Calculated properties

Q: What does AFQMC give for K2RbP [Fm-3m]?
A: The bulk modulus B_0 is 23 GPa.

Q: What does PET-OMAD-S (machine-learned potential) give for AuCu2Zn [I4/mmm]?
A: The lowest optical phonon frequency at Γ (imaginary shown as negative) is 94.82 cm^-1.

Q: What does HSE06 hybrid DFT give for PbIn2CdCl6 [R3]?
A: The calculated bandgap energy is 3.54 eV.

Task: estimate the HSE06 hybrid DFT result for SnPb3O6 [R-3] (at 6 gigapascals).
Answer: calculated bandgap energy 2.00 eV

Task: estimate the HISS result for In5As3Sb2 [R3m].
Answer: calculated bandgap energy 0.00 eV
Experimentally, InAs0.6Sb0.4 (random alloy without CuPt ordering, F-43m) has a band gap of 0.12 eV (film, 13 K, photoluminescence).

Q: What does DFT (PBEsol) give for MnCo4Tl2In [Pmmm] (remark: without LO-TO splitting)?
A: The maximum zone-center phonon frequency (no LO-TO splitting) is 253 cm^-1.

Task: estimate the r2SCAN meta-GGA result for TlK2RbBr4 [P2/m] (remark: without LO-TO splitting).
Answer: maximum zone-center phonon frequency (no LO-TO splitting) 130 cm^-1

Task: estimate the r2SCAN meta-GGA result for NbYSe4 [C2/c] (remark: without LO-TO splitting).
Answer: maximum zone-center phonon frequency (no LO-TO splitting) 281 cm^-1

Q: What does DFT (PBEsol) give for bismuth oxyselenide [I4/mmm] ((100) plane strained biaxially by +1%)?
A: The strain energy is 1.618 meV atom⁻¹ and the avg. in-plane stress (+ = tension) is 1.405 GPa.

Task: estimate the HSE06 hybrid DFT result for RbAgCl2 [P4/nmm].
Answer: lowest optical phonon frequency at Γ (imaginary shown as negative) 27.90 cm^-1

Task: estimate the PBEsol+D3(BJ) result for Ga2InN3 [P3m1] ((0001) plane strained biaxially by -1.2%).
Answer: strain energy 3.920 meV atom⁻¹ and avg. in-plane stress (+ = tension) -4.242 GPa

Task: estimate the DFT (PBEsol) result for GdSnN [P4/nmm] (at 0.5 GPa).
Answer: near-Fermi-level density of states (DOS, window half-width ≈ 0.2 eV) 0.480 states/eV per atom, electron spin polarization in an energy window around E_F 18.58 % and largest single-site spin moment (m_max) 6.751 Bohr magnetons